DFT results

We ran r2SCAN on AsCl6K2Tl in R3 (-0.8% (11-20) biaxial strain) and found that its lowest optical phonon at the zone centre (negative if imaginary) is 42.92 cm⁻¹.
We ran HSE06 on CoAlGe in P4/nmm (-1% biaxial strain in the (110) plane) (remark: without LO-TO splitting) and found that its top optical phonon is 386 cm⁻¹.
We ran HSE06 on Al3B2P3As2 in R3m (-1.5% biaxial strain in the (0001) plane) and found that its strain normal to the (0001) plane is 0.621 %.
We ran r2SCAN on AuCNb2 in P63/mmc and found that its resistivity from phonons at 300 K (in the basal plane) is 20.15 μΩ cm, its resistivity from phonons at 300 K (along c) is 21.11 μΩ cm, its electron-phonon coupling constant λ is 0.504 and its electrons' mean free path at 300 K is 5.567 nm.
We ran r2SCAN on BIr4Mg2Sc2 in I4/mmm and found that its volume is 15.2 Å³ per atom.
When potassium hydrosulfide in P21/m (+2.4% (001) biaxial strain) is calculated with LDA (remark: doubtful: it relaxed to a cell whose proportions differ from the given one's by over 8%), the calculated smallest direct gap is 3.061 eV.
When B2NP in P3m1 is calculated with MN12-L (remark: doubtful: the gap is so narrow that the bands may be inverted), the mean electron mass is 0.39 electron masses.
When CsLiO2Zn in I-4m2 is calculated with r2SCAN, the mean electron mass is 0.35 electron masses.
We ran SevenNet-0 (machine-learned potential) on Hf2KO6Sc in Imm2 and found that its lowest optical phonon at the zone centre (negative if imaginary) is -66.68 cm⁻¹.
When CoPdSi in F-43m is calculated with r2SCAN, the density is 7.896 g/cm³, the mean distance to the nearest neighbour is 2.364 Å, the lattice constant a is 5.459 Å and the mean distance from the Co site to its 4 nearest neighbours is 2.364 Å.
We ran PET-OMat-S (machine-learned potential) on Al2Co2NiPt in P4mm and found that its elastic constant C44 is 131.1 GPa, its Poisson's ratio (Hill average) is 0.302, its longitudinal speed of sound in a polycrystal is 5.444 km/s, its transverse speed of sound in a polycrystal is 2.901 km/s and its elastic Debye temperature is 418.5 K.
We ran DD-PBE0 on Föppl-structure lithium peroxide (+0.8% (10-10) biaxial strain) and found that its calculated smallest direct gap is 5.795 eV. Experiment gives unstrained LiO (P63/mmc) an optical gap of 3.0 eV (powder, 295 K, UV/Vis diffuse reflectance).
When magnesium telluride in R-3m (ε_biax = +1% in the (0001) plane, all other strains zero) is calculated with LDA, the energy relative to the unstrained cell is 1.708 meV/atom and the mean in-plane stress, positive in tension is 0.857 GPa.
We ran r2SCAN on F6In2Zr in C2/m and found that its lattice constant a is 6.876 Å, its lattice constant b is 7.637 Å, its lattice constant c is 7.090 Å, its density is 4.144 g/cm³, its mean distance to the nearest neighbour is 2.125 Å and its β of the conventional cell is 110.6 °.
We ran WC on MoPt2 in Fd-3m and found that its energy of formation is 0.17 eV per atom.
We ran DD-RSH-CAM+SOC on Ba2BeN2 in I4/mmm (uniaxial strain ∥ [100]: +1.5%) and found that its calculated smallest direct gap is 2.090 eV.
When GaAlB3N5 in R3m (at 20 GPa) is calculated with r2SCAN, the lattice constant a is 2.743 Å, the lattice constant c is 33.98 Å, the density is 4.483 g/cm³, the mean distance to the nearest neighbour is 1.597 Å, the shortest distance from N to its first shell of neighbours is 1.481 Å and the longest distance from N to its first shell of neighbours is 1.856 Å.
When LaTaTe4 in Cmc21 is calculated with LDA (remark: doubtful: it includes the strain energy of another functional's geometry), the energy of formation is -0.60 eV per atom.
When Ge3PbSi in Imm2 (with the lattice vectors of SnGe3Si) is calculated with r2SCAN, the density of states within about 0.2 eV of the Fermi level is 0.047 states/eV per atom.
We ran r2SCAN+rVV10 on CrNi5 in Cmmm and found that its density of states within about 0.2 eV of the Fermi level is 1.025 states/eV per atom, its spin polarisation near the Fermi level is 5.07 % and its largest spin moment on one atom is 2.426 μB.
We ran r2SCAN on Fe2P-type GePt2 and found that its energy of formation is -0.36 eV per atom.
When AlNi3Pt4 in I4/mmm is calculated with LAK, the net moment is 0.47 μB per atom.
We ran HSE06 on BiCsF6K2 in R3 and found that its lowest optical phonon at the zone centre (negative if imaginary) is 55.35 cm⁻¹.
When Co2Ge2Hf in I4/mmm is calculated with HSE12s, the calculated band gap is 0.00 eV.